We ran DFT-r2SCAN on PbBi2RuO6 (space group R32) (at a pressure of 6 GPa) and found that its unit-cell edge length a is 6.116 Å, its c is 14.52 Å, its density is 8.708 g cm⁻³, its average nearest-neighbor distance ⟨dNN⟩ is 2.039 Å and its average nearest-neighbor distance at the 3-coordinate Ru site is 1.796 Å.

When NaLi7O4 (space group P-43m) is calculated with PBE+D3(BJ), the electron effective mass m* is 0.61 m0.

We ran MACE-MPA-0 (machine-learned potential) on Pb2NiWO6 (space group Fm-3m) (uniaxial strain ∥ [001]: +2%) and found that its volume is 13.2 Å³ per atom.

We ran r²SCAN+rVV10 on ScGe2SbTe5 (space group P3m1) (biaxially strained by +1% in the (10-10) plane) and found that its calculated minimum vertical band gap is 0.381 eV.

We ran DFT-PBEsol on B2 YZn and found that its B0 is 66 GPa. In the lab, it shows a bulk modulus of 62 GPa.

We ran MACE-MPA-0 (machine-learned potential) on Sr2SnTiO6 (space group Amm2) and found that its formation energy is -2.81 eV per atom.

We ran MACE-MPA-0 (machine-learned potential) on GePb3C3Sn (space group Pmm2) (uniaxial strain ∥ [100]: -0.75%) and found that its volume is 20.6 Å³ per atom.

We ran DFT-PBEsol on a nanosheet of Hf2ZrS2Se4 and found that its E_vac − E_VBM is 5.71 eV.

We ran DFT-PBE on TiNbNi4Al2 (space group R-3m) and found that its density is 6.777 g cm⁻³, its average nearest-neighbor distance ⟨dNN⟩ is 2.551 Å, its unit-cell edge length a is 4.195 Å, its c is 20.71 Å and its average nearest-neighbor distance at the 8-coordinate Ni site is 2.576 Å.

We ran PBE+D3(BJ) on CaCH2O3Cl (space group C2/m) and found that its calculated minimum vertical band gap is 3.722 eV.

We ran PET-MAD-S 1.6 (machine-learned potential) on marcasite FeTe2 and found that its volume is 21.2 Å³ per atom. In the lab, it shows a volume of 21.44 Å³/atom (diffraction).

We ran DFT (LDA) on BiVS4 (space group P-6m2) and found that its magnetization M is 0.11 μB/atom.